DFT results

With HSE, we obtain for AuCs2Br (space group R3m, rhombohedral) (on the lattice of Cs2AuI) a computed energy gap of 3.28 eV.
With HSE06+D3(BJ), we obtain for Sn7GeAs8Se8 (space group P2) (at 3 GPa) a computed energy gap of 1.64 eV.
With HSE, we obtain for V3TaCN (space group Cm, monoclinic) a computed energy gap of 0.00 eV.
Calculations on CaPdAuAg (space group I-4m2) with HSE yield a computed energy gap of 0.00 eV.
With HSE03, we obtain for PdMn2Ge (space group P4/mmm, tetragonal) a computed energy gap of 0.00 eV.
With LDA, we obtain for CsCl-type CoSi (space group Pm-3m, cubic) (+0.5% uniaxial strain along [001]) a computed energy gap of 0.00 eV.
With HSE12, we obtain for 4H-ZnS (space group P63mc) (+0.8% uniaxial strain along [0001]) a computed energy gap of 3.77 eV. When unstrained ZnS (4H, P63mc) is measured, the band gap is 3.85 eV.
With r2SCANh, we obtain for In2LaRbCl6 (space group R3, rhombohedral) (-0.8% biaxial strain in the (10-10) plane) a computed energy gap of 4.47 eV.
With HSE03, we obtain for Sc4IrPd3 (space group P4/mmm) a computed energy gap of 0.00 eV.
Calculations on Hg3SSe2 (space group Cmc21) with CAM-B3LYP (remark: doubtful: the cells may be in different spin or electronic states, so their differences needn't come from the stated change) yield a computed energy gap of 0.81 eV.
Calculations on ZrHfGe2O8 (space group Immm) (at 5 GPa) with r²SCAN yield a computed energy gap of 2.21 eV.
With r2SCAN+rVV10, we obtain for Cd2Al (space group Cmmm) (on the lattice of Zn2Al) a computed energy gap of 0.00 eV.
With WC, we obtain for AlCr3 (space group Fm-3m, cubic) (remark: doubtful) a computed energy gap of 0.00 eV.
With HSE, we obtain for Sn3ZrO8 (space group Immm, orthorhombic) a computed energy gap of 3.53 eV.
With DD-r2SCANH, we obtain for ordered Ge0.25Si0.75O2 (space group Pmmm, orthorhombic) a computed energy gap of 7.98 eV.
With LDA, we obtain for ordered Al0.25In0.75N (space group P-43m, cubic) (on the lattice of ScIn3N4) a computed energy gap of 0.20 eV.
Calculations on Zr3N (space group R-3c, rhombohedral) with GGA-PBEsol yield a computed energy gap of 0.00 eV.
With HSE, we obtain for CoNiGa2Ge2 (space group P-4m2) a computed energy gap of 0.00 eV.
With LDA, we obtain for TiMoS4 (space group R3m) (-1.6% uniaxial strain along [1-100]) a computed energy gap of 0.00 eV.
Calculations on MnNaSb (space group P4/nmm, tetragonal) (-1% uniaxial strain along [100]) with HSE yield a computed energy gap of 1.67 eV.
With HSE, we obtain for GaNbY (space group P4/nmm, tetragonal) a computed energy gap of 0.00 eV.
Calculations on purple plague (Al2Au) (+1.2% biaxial strain in the (001) plane) with r²SCAN yield a computed energy gap of 0.00 eV. When unstrained Al2Au (Fm-3m) is measured, the band gap is 0 eV (a metal, no gap).
With r2SCAN+D3(BJ), we obtain for Pd4S (space group P-42_1c, tetragonal) (+1% uniaxial strain along [110]) a computed energy gap of 0.00 eV.
With rVV10, we obtain for black P (+3% shear strain between [100] and [001]) a computed energy gap of 0.00 eV. As measured, unstrained P (black phosphorus (orthorhombic), Cmce) has a band gap of 0.33 eV (4.4 K, scanning tunneling spectroscopy).
With HSE, we obtain for PbSbTe3 (space group P2_1/m, monoclinic) a computed energy gap of 0.00 eV.
Calculations on PdP2 (space group C2/c, monoclinic) (on the lattice of PdAs2) with LDA yield a computed energy gap of 0.32 eV. Experimentally, unstrained PdP2 (C2/c) has a band gap of 0.65 eV.
Calculations on ordered Mg0.5Zn0.5S0.75Te0.25 (space group Amm2, orthorhombic) (-3.6% uniaxial strain along [010], other dimensions held) with PBE0+SOC yield a computed energy gap of 2.70 eV.
Calculations on InScAl3N5 (space group R3m) (+2.4% uniaxial strain along [0001]) with HSE yield a computed energy gap of 2.51 eV.
With optB88-vdW, we obtain for Hg3BeTe2S2 (space group Cmm2, orthorhombic) a computed energy gap of 0.00 eV.
Calculations on SrO2 (space group Immm, orthorhombic) (at 2.5 GPa) with HSE yield a computed energy gap of 4.30 eV.
With HSE, we obtain for AgAu3Ti2 (space group P4mm, tetragonal) a computed energy gap of 0.00 eV.
With r2SCANh, we obtain for ordered Sn0.75Ge0.25S0.5Se1.5 (space group P3m1, trigonal) (-0.8% biaxial strain in the (0001) plane) a computed energy gap of 0.67 eV.